MACE-MPA-0+D3(BJ) (machine-learned potential) predicts that Ga3AsP2O12 (C2) (+1.6% biaxial strain in the (100) plane) has a cell volume per atom of 13.7 Å^3/atom.
PBE+D3(BJ) predicts that W3NbS6Se2 (P3m1) has a cell volume per atom of 18.2 Å^3/atom.
SevenNet-l3i5 (machine-learned potential) predicts that copper(II) sulphide (F-43m) has a cell volume per atom of 17.6 Å^3/atom. In experiments on CuS (P63/mmc), the volume is 17.04 Å³/atom (diffraction).
PBE+D3 gives ordered Cd0.5Zn0.5S (P-4m2) a cell volume per atom of 22.1 Å^3/atom.